formula & symmetry & case & functional & remark & result & measured \\
\hline
GdNbO4 & I41/a & (101) surface, 4.7 Å film & DFT-PBEsol & - & magnetic moment per atom 1.17 μ_B/atom & - \\
(010)-oriented Cu2CdGeSSe3 surface & Cm & 12.0 Å film & DFT-HSE06 & - & ionization potential 6.01 eV & - \\
Zr3Ni & Cmcm & - & SevenNet-0 (machine-learned potential) & - & bulk modulus 111 GPa & - \\
(100)-oriented Al2BAs3 surface & Imm2 & 11.2 Å film & LAK & doubtful: it includes the strain energy of another functional's geometry & surface energy γ 0.78 J/m2 & - \\
Y2Al3Si2 & C2/m & (001) surface, 19.3 Å film & r2SCAN+SOC & - & WF 3.75 eV & - \\
Sc5SiTe5 & C2/m & - & MACE-MPA-0 (machine-learned potential) & - & bulk modulus 50 GPa & - \\
Hf2TiInC & P2/m & sodium at the hafnium position, 1 in 12 & r2SCAN+SOC & doubtful: it includes the strain energy of another functional's geometry & substitution energy E_sub 1.69 eV & - \\
(11-20)-oriented SrCa2Zn2Ga2 surface & R-3m & 11.2 Å film & DFT-r2SCAN & - & near-Fermi-level density of states (DOS, window half-width ≈ 0.2 eV) 0.487 states/eV per atom & - \\
(100)-oriented LaRh2P2 surface & P4/nmm & 6.2 Å film & vdW-DF3-opt2 & doubtful: it includes the strain energy of another functional's geometry & surface energy γ 1.43 J/m2 & - \\
(0001)-oriented CrPd3Cu3 surface & P6_3/m & 8.8 Å film & DFT-HSE06 & not the ground state; doubtful: it includes the strain energy of another functional's geometry & surface energy γ 1.21 J/m2 & - \\
(001)-oriented ZrNi4P2 surface & P4_2/mnm & 7.1 Å film & DFT-r2SCAN & - & surface energy γ 2.12 J/m2 & - \\
(001)-oriented Pd2Au2AgCu2 surface & C2/m & 5.9 Å film & DFT-r2SCAN & doubtful & near-Fermi-level density of states (DOS, window half-width ≈ 0.2 eV) 0.303 states/eV per atom & - \\
Sr2ZnIn2 & C2/m & neutral zinc monovacancy, 30-atom cell, from the pure elements & r2SCAN+SOC & doubtful: it includes the strain energy of another functional's geometry & defect formation energy 1.13 eV & - \\
FeCoNiB3 & Cm & neutral nickel monovacancy (site 1 of 2), 36-atom cell & HISS & - & near-Fermi-level density of states (DOS, window half-width ≈ 0.4 eV) 0.148 states/eV per atom; degree of spin polarisation around EF 17.77 %; total spin moment ms of the cell 18.09 μ_B; largest local spin magnetic moment μ_spin 2.490 μ_B & - \\
Hf2WCr3 & R-3m & - & optB86b-vdW & - & near-Fermi-level density of states (DOS, window half-width ≈ 0.4 eV) 0.693 states/eV per atom & - \\
Ti3Ru2Au & P4/mmm & - & DFT-PBEsol & - & formation energy per atom -0.60 eV per atom & - \\
RhNi3 & - & slab cut parallel to the (100) plane, about 8 Å thick ({0001} on the underlying hexagonal axes), with Pd for the outermost Ni & DFT-HSE06 & - & WF 5.09 eV & - \\
BaCuBi & P-6m2 & - & DFT-PBEsol & - & formation energy per atom -0.54 eV per atom & - \\
Sc3VO6 & R-3 & zirconium at the scandium position, 16.7% Zr & DFT-r2SCAN & - & a 8.873 Å; lattice parameter c 10.29 Å; average distance from the dopant site to its 6 nearest neighbors 2.109 Å; volumetric strain based on volume per atom 1.876 % & - \\
(001)-oriented AgPbAsS3 surface & P2_1/c & 10.8 Å film & DFT-HSE06 & - & mean nearest-neighbour (NN) spacing 2.394 Å; extent of the slab's atomic coordinates along the surface normal 9.633 Å; shortest interatomic distance 2.222 Å & - \\
Pb3Sn3S4Se2 & P-1 & neutral sulfur antisite on the lead site (site 2 of 2), 36-atom cell & GW (G0W0@r2SCAN) & - & computed maximum gap around the Fermi energy 0.620 eV; computed energy of the lowest unoccupied state relative to the highest occupied state 0.620 eV & - \\
(100)-oriented wurtzite-derived Mg2SbN3 surface & - & 10.3 Å film & r2SCAN+SOC & doubtful: it includes the strain energy of another functional's geometry & surface energy γ 1.41 J/m2 & - \\
BN & P-6m2 & - & vdW-DF3-opt2 & - & volume per atom 8.8 Å³ per atom & BN (F-43m): volume 5.91 Å³/atom (diffraction) \\
Mg3Zr4 & P6_3/m & - & r2SCAN+SOC & - & near-Fermi-level density of states (DOS, window half-width ≈ 0.4 eV) 0.813 states/eV per atom & - \\